First-principles data

Within DFT (r2SCAN), SnPbSeTe (space group Pmmm) (at 2 GPa) is found to have a reflectance (589 nm) of 62.41 %, a refractive index at a wavelength of 589 nm of 5.480, a k (589 nm) of 4.040, a refractive index at a wavelength of 193 nm of 1.210 and a k (193 nm) of 1.405.
Within hybrid DFT (HSE06), cadmium monoxide (CdO) (space group R3m) is found to have a refractive index at a wavelength of 193 nm of 1.830 and a k (193 nm) of 0.611. When CdO (monteponite (halite type), Fm-3m) is measured, the refractive index is 2.49 (at 589 nm).
MgTe (space group P42/mnm) (-1% uniaxial strain along [100]) was studied in HSE06+BSE, where its median energy of optical transitions equals 4.382 eV.
Within r2SCAN+SOC, La2Zr2O7 (space group Fd-3m) (+2.4% biaxial strain in the (111) plane) is found to have an electron effective mass m* of 1.07 m₀.
CsTlTaCl6 (space group P3m1) (-1.5% biaxial strain in the (0001) plane) was studied in MACE-MPA-0 (machine-learned potential) (remark: doubtful: it relaxed to a cell whose proportions differ from the given one's by over 8%), where its strain energy E$_s$ equals 1.722 meV per atom and its average in-plane normal stress (+ tensile, − compressive) equals -0.556 GPa.
Within DFT (r2SCAN), TiAlMo5 (space group Fmm2) (at 1.5 GPa) is found to have a volume of 15 Å3/atom.
PtPdNi2SiGe3 (space group Pm) was studied in DFT (r2SCAN), where its DOS near E$_F$ (about ±0.2 eV) equals 0.315 states/eV per atom.
Ti$_2$TaNbNi$_2$Ga$_{10}$ (space group I4/mmm) was studied in DFT-PBEsol, where its formation enthalpy equals -0.3 eV per atom.
Within DFT-PBEsol, SrCoNi$_4$ (space group P-6m2) (on the lattice of SrPtNi4) is found to have a computed bandgap of 0.0 eV.
Within hybrid DFT (HSE06), Y$_2$MnZrS$_6$ (space group R3) (-0.8% biaxial strain in the (10-10) plane) is found to have a volume of 23 Å3/atom.
Within hybrid DFT (HSE06), CaSrSc$_4$O$_8$ (space group P-31m) is found to have a computed min. direct gap of 4.904 eV.
Pt$_5$Cu (space group Amm2) was studied in DFT (LDA) (remark: doubtful: it includes the strain energy of another functional's geometry), where its formation enthalpy equals 0.0 eV per atom.
HgV2O6 (space group Amm2) was studied in MACE-MPA-0+D3(BJ) (machine-learned potential), where its volume equals 19 Å3/atom. As measured, HgV2O6 (Pbca) has a volume of 11.81 Å³/atom (diffraction).
Y3Pd2Hg4 (space group C2/m) was studied in DFT (r2SCAN), where its DOS near E$_F$ (about ±0.2 eV) equals 0.485 states/eV per atom.
Within BEEF-vdW, BaO$_4$ (space group P2/m) (on the lattice of SrO4) (remark: doubtful: a missing or small moment may come from starting with too little spin, or none) is found to have a computed bandgap of 0.0 eV.
InGaB$_2$As$_4$ (space group Cm) was studied in r2SCAN-L, where its strong optical absorption onset E$_{onset}$ at 10 μm⁻¹ equals 2.097 eV, its reflectance (589 nm) equals 38.73 %, its refractive index at a wavelength of 589 nm equals 4.239, its k (589 nm) equals 0.478, its refractive index at a wavelength of 193 nm equals 1.361 and its k (193 nm) equals 2.731.